Calculated properties

* Sn2NiMgLi4 (space group P-4m2, No. 115): DFT (r2SCAN) incompressibility 49 GPa
* CsCl-type OsSi: DFT (r2SCAN) incompressibility 319 GPa
* Be7B11 (space group C222, No. 21): DFT (PBE) incompressibility 206 GPa
* SnCuU (space group P6_3/mmc, No. 194): DFT (r2SCAN) incompressibility 77 GPa
* MoZr4SiB2 (space group I4/mcm, No. 140): DFT (r2SCAN) incompressibility 155 GPa
* B20 CrGe (space group P213), no spin: DFT (r2SCAN) incompressibility 188 GPa
* Zn5Rh3 (space group Im-3m, No. 229): r2SCAN+rVV10 incompressibility 183 GPa
* Ga2CuHf6 (space group P-62m, No. 189): DFT (r2SCAN) incompressibility 128 GPa
* Al4CO4 (space group Cmc21): DFT (r2SCAN) incompressibility 138 GPa
* Zn2CuK3As3 (space group P-62m, No. 189): r2SCAN+rVV10 incompressibility 39 GPa
* Ti3AlC (space group Pm-3m): DFT (PBE) incompressibility 154 GPa; vs experiment: bulk modulus 140.4 GPa (powder)
* VCo11O16 (space group R-3m, No. 166): r2SCAN+U incompressibility 205 GPa
* Ru2LuSi2 (space group I4/mmm, No. 139): DFT (PBE) incompressibility 160 GPa
* Ag3O4 (space group Fm-3m, No. 225): DFT (PBE) incompressibility 84 GPa
* Au5Mg3Gd2 (space group R-3m, No. 166): DFT (PBE) incompressibility 74 GPa
* GaHgPt (space group P4/nmm, No. 129): DFT (r2SCAN) incompressibility 105 GPa
* ordered Cd0.5Zn0.5Te (space group I-42d, No. 122): DFT (r2SCAN) incompressibility 45 GPa
* OsFeO4 (space group P2/c, No. 13): r2SCAN+U incompressibility 180 GPa
* Na2SiN2 (space group Ibam): r2SCAN+rVV10 incompressibility 82 GPa
* Y2MgCd (space group Fm-3m), no spin: DFT (r2SCAN) incompressibility 52 GPa
* AgCuI2 (space group P-4m2): r2SCAN+rVV10 incompressibility 39 GPa
* MoCeBa2O6 (space group Fm-3m, No. 225): DFT (r2SCAN) incompressibility 147 GPa
* Li4IrO5 (space group I4/m): DFT (r2SCAN) incompressibility 82 GPa
* Li2TlBr2Cl (space group P-4m2): DFT (r2SCAN) incompressibility 24 GPa
* NiMnB2O6 (space group R-3, No. 148): r2SCAN+U incompressibility 184 GPa
* La2W3Mo2N9 (space group P4/mmm): DFT (r2SCAN) incompressibility 273 GPa
* Au6CuPd2Sc (space group Cmmm, No. 65): DFT (r2SCAN) incompressibility 150 GPa
* gamma′-Co3Ta: DFT (r2SCAN) incompressibility 251 GPa
* LiPt (space group P-6m2): DFT (r2SCAN) incompressibility 126 GPa
* ReHfSi (space group P-62m, No. 189): DFT (PBE) incompressibility 218 GPa
* Tl3CsTe4 (space group I422, No. 97): r2SCAN+rVV10 incompressibility 21 GPa
* SnIr6Mo (space group P-6m2, No. 187): DFT (PBE) incompressibility 294 GPa